compound	symmetry	observed	theory	result
Rb2LiGaBr6	No. 225	-	r2SCAN+rVV10	volume per atom 28.7 Å3/atom
Li2SiAs2	No. 115	-	r²SCAN	ΔE_f -0.35 eV per atom
EuReMnB6	Imm2	-	GGA-PBE	volume per atom 9.7 Å3/atom
ordered BrClO	No. 74	-	rev-vdW-DF2	magnetic moment 0.00 Bohr magnetons per atom
CaAu2Ge2	I4/mmm	density = 9.58 g/cm³ (ThCr2Si2 type, X-ray density, X-ray diffraction)	r²SCAN	mass per unit volume 9.41 g/cm3; energy above the convex hull of competing phases 39 meV atom⁻¹; atomization energy per atom 3.79 eV per atom; DOS at E_F 0.28 per eV per atom
Pd2Sn3Sb	R3m	-	r²SCAN	magnetic moment 0.00 Bohr magnetons per atom
zinc-blende CdTe	F-43m	volume = 34.01 Å³/atom (diffraction)	r2SCAN+D3	volume per atom 34.7 Å3/atom
NaZnSb	No. 129	-	r²SCAN	mass per unit volume 4.80 g/cm3; energy above the convex hull of competing phases 9 meV atom⁻¹; atomization energy per atom 2.11 eV per atom; DOS at E_F 0.08 per eV per atom
YRhIrSi2	No. 129	-	r²SCAN	mass per unit volume 8.95 g/cm3; energy above the convex hull of competing phases 7 meV atom⁻¹; atomization energy per atom 6.39 eV per atom; DOS at E_F 0.40 per eV per atom
Sr4Co2O7	No. 12	-	r2SCAN+U	site magnetic moment (max.) 1.74 Bohr magnetons; magnetization 0.00 T; magnetic energy difference ΔE = E_other − E_FM (lowest-energy other order) -18 meV per magnetic atom
Sr2HfZrO6	No. 225	-	HSE	magnetic moment 0.00 Bohr magnetons per atom
Ta5B4C2	No. 71	-	GGA-PBE	volume per atom 10.8 Å3/atom